Simulation summary

formula, symmetry, case, method, remark, highest-frequency Γ mode without LO–TO splitting [cm⁻¹], observed
Gd3ScN (gadolinium scandium nitride), "Pm-3m, no. 221", -, HSE06 hybrid DFT, without LO-TO splitting, 240, -
TaW3 intermetallic, "Immm, no. 71", "+2% biaxial strain parallel to (001), zero out-of-plane strain", EAM (force field), without LO-TO splitting, 208, -
Ti2IrGe5 (titanium iridium germanide), "C222, no. 21", -, PET-OMat-S (machine-learned potential), without LO-TO splitting, 274, -
Sr2OPo, "P4/nmm, no. 129", -, GGA-PBEsol, without LO-TO splitting, 382, -
alpha-germanium monosulfide, -, -, r2SCAN+rVV10, without LO-TO splitting, 338, -
PbGe (lead germanide), "Pmm2, no. 25", -, GGA-PBEsol, without LO-TO splitting, 217, -
LaNi2B2 (lanthanum nickel boride), "C2/c, no. 15", -, GGA-PBEsol, without LO-TO splitting, 747, -
Zr3C (zirconium carbide), "Immm, no. 71", -, MACE-MPA-0 (machine-learned potential), without LO-TO splitting, 453, -
Ni3AgAu2In6 intermetallic, "R-3, no. 148", "+4.5% biaxial strain parallel to (0001), zero out-of-plane strain", GGA-PBEsol, without LO-TO splitting, 211, -
AlGaInYP4, "Pm, no. 6", -, r2SCAN meta-GGA, without LO-TO splitting, 428, -
gallium monochloride, "Cmcm, no. 63", -, optB88-vdW, "doubtful: the pseudopotential, basis or grid may have caused an error; without LO-TO splitting", 297, -
silver tricyanomethanide, "Ima2, no. 46", -, rVV10, without LO-TO splitting, 2228, -
TaNbMo2, C2/m, -, SevenNet-0 (machine-learned potential), without LO-TO splitting, 181, -
WRuCu2 intermetallic, "Cmcm, no. 63", -, GGA-PBEsol, without LO-TO splitting, 248, -
MnP-type nickel monosilicide, -, (100)-plane biaxial strain: +1%, HSE06 hybrid DFT, without LO-TO splitting, 411, "NiSi (Pnma): highest zone-centre phonon = 398 cm⁻¹ (film, Raman scattering at room temperature)"
Zr3Ti2Zn intermetallic, "P4/mmm, no. 123", -, PET-OMAD-S (machine-learned potential), without LO-TO splitting, 211, -